{"formula": "Zr₃CoNiPtAl₃", "sg": "No. 174", "xc": "r²SCAN", "bulk modulus [GPa]": 152}
{"formula": "ZrV₆Ga₆", "sg": "No. 71", "xc": "r²SCAN", "bulk modulus [GPa]": 115}
{"formula": "In₃Se₄", "sg": "No. 166", "xc": "r2SCAN+rVV10", "bulk modulus [GPa]": 41}
{"formula": "Ta4NiSi", "sg": "I422", "xc": "r²SCAN", "bulk modulus [GPa]": 232}
{"formula": "Y2Fe2In", "sg": "Cmmm", "xc": "r²SCAN", "bulk modulus [GPa]": 69}
{"formula": "zabuyelite (lithium carbonate)", "sg": "No. 15", "xc": "r²SCAN", "bulk modulus [GPa]": 60, "experiment": "bulk modulus 31.5 GPa (powder, high-pressure neutron diffraction)"}
{"formula": "CaYPtSi3", "sg": "Imm2", "xc": "r²SCAN", "bulk modulus [GPa]": 99}
{"formula": "CsSbS6", "sg": "P21/c", "xc": "r2SCAN+rVV10", "bulk modulus [GPa]": 15}